Computed values

Q: What does r2SCAN give for a substitutional Ge impurity at the In site (site 2 of 2) in In3Al2GaAs3Sb3 (space group Cm) (11.1% Ge-doped)?
A: The density of states within about 0.4 eV of the Fermi level is 0.108 states/eV per atom.

Experiment gives undoped SiO2 (P42/mnm) an optical gap of 8.75 eV (single crystal, 290 K, optical absorption threshold).
Q: What does LDA give for a substitutional F impurity at the O site in stishovite (SiO2) (sublattice concentration 1/16)?
A: The calculated widest gap near the Fermi level is 4.516 eV and the calculated gap between filled and empty levels is 0.000 eV.

Task: estimate the optB88-vdW result for a (110) film of CuZnO2 (about 8 Å thick ({110} on the underlying tetragonal axes), with Pb for the outermost Cu) (remark: doubtful: the run may have ended in a false, metastable or unconverged electronic or spin state).
Answer: magnetic moment 0.00 μB per atom

Experimentally, AlN (P63mc) has an electron affinity of 1.9 eV.
Task: estimate the r2SCAN result for the (110) surface of AlN (space group F-43m) (9.3 Å film).
Answer: electron affinity 2.80 eV